DFT results

When BiF3 (Fm-3m) is measured, the volume is 12.09 Å³/atom (295 K, diffraction). Within PBE+D3(BJ), beta-bismuth trifluoride is found to have a cell volume per atom of 14 Å³/atom.
Within PBEsol, In2GaAl3P6 (P-4m2) (-1% biaxial strain in the (110) plane) is found to have a cell volume per atom of 22 Å³/atom.
gallium antimonide (GaSb) was studied in PET-OMAD-S (machine-learned potential), where its cell volume per atom equals 29 Å³/atom.
Hf$_{2}$MoN$_{4}$Zr (P3m1) (under uniaxial strain of +2.4% in the [11$\bar{2}$0] direction) was studied in PBEsol, where its cell volume per atom equals 12 Å³/atom.
Within PBEsol, Pb$_{6}$S$_{5}$Se (C2/m) is found to have a cell volume per atom of 26 Å³/atom.
When unstrained Fe (Im-3m) is measured, the volume is 11.73 Å³/atom (diffraction). ferrite (iron) ((001) in-plane biaxial strain of +2%) was studied in PBEsol, where its cell volume per atom equals 11 Å³/atom.
As measured, unstrained HfB2 (P6/mmm) has a volume of 9.90 Å³/atom (diffraction). AlB2-type hafnium diboride ((0001) in-plane biaxial strain of +0.8%) was studied in PW91, where its cell volume per atom equals 10 Å³/atom.
AsIn$_{3}$P$_{2}$ (P3m1) was studied in PBEsol, where its cell volume per atom equals 26 Å³/atom.
hafnium diselenide (HfSe$_{2}$) (I$\bar{4}$2d) was studied in PBE, where its cell volume per atom equals 36 Å³/atom.
MnNi$_{4}$O$_{8}$V (Imm2) was studied in PBE+U, where its cell volume per atom equals 11 Å³/atom.
HfO$_{8}$TiZr$_{2}$ (C222) (C222 site ordering, fraction of unlike pairs = 100%) was studied in PBEsol, where its cell volume per atom equals 13 Å³/atom.
Li$_{3}$O$_{12}$TaTe$_{4}$ (P1) ((001) in-plane biaxial strain of -2.25%) was studied in SevenNet-0 (machine-learned potential), where its cell volume per atom equals 14 Å³/atom.
Cu2MnSnTe4 (I-42m) was studied in PET-OMat-S (machine-learned potential), where its cell volume per atom equals 30 Å³/atom.
Within PBE, BaNCTeCl (P21/m) is found to have a cell volume per atom of 28 Å³/atom.
BaCrO$_{2}$ (P4/mmm) was studied in PBE, where its cell volume per atom equals 16 Å³/atom.
As measured, Te (P3221) at ambient pressure has a volume of 33.77 Å³/atom (diffraction). tellurium-I (at 4 gigapascals) was studied in PBE+D3, where its cell volume per atom equals 31 Å³/atom.
Ga$_{2}$PSb (P3m1) ((0001) in-plane biaxial strain of +1%) was studied in SevenNet-0 (machine-learned potential), where its cell volume per atom equals 25 Å³/atom.
As measured, unstrained LiZnP (F-43m) has a volume of 16.08 Å³/atom (diffraction). half-Heusler lithium zinc phosphide ((001) in-plane biaxial strain of +1%) was studied in PBE, where its cell volume per atom equals 16 Å³/atom.
In the lab, Co2Hf (Fd-3m) shows a volume of 13.68 Å³/atom (diffraction). Co$_{2}$Hf (Fd$\bar{3}$m) was studied in MACE-MPA-0 (machine-learned potential), where its cell volume per atom equals 14 Å³/atom.
Experiment gives As2CdK4 (R-3m) a volume of 38.42 Å³/atom (diffraction). As$_{2}$CdK$_{4}$ (R$\bar{3}$m) was studied in PBEsol, where its cell volume per atom equals 38 Å³/atom.
Within PBE+D3(BJ), SSeW (Cm) is found to have a cell volume per atom of 19 Å³/atom.
Within PBE, TiOS (F-43m) is found to have a cell volume per atom of 14 Å³/atom.
In the lab, Ca2GeO4 (Pnma) at ambient pressure shows a volume of 14.46 Å³/atom (295 K, diffraction). K2NiF4-type Ca2GeO4 (I4/mmm) (at 15 GPa) was studied in PET-MAD-S 1.6 (machine-learned potential), where its cell volume per atom equals 11 Å³/atom.
Within PET-OMat-S+D3(BJ) (machine-learned potential), BrClK$_{2}$ (R$\bar{3}$m) is found to have a cell volume per atom of 33 Å³/atom.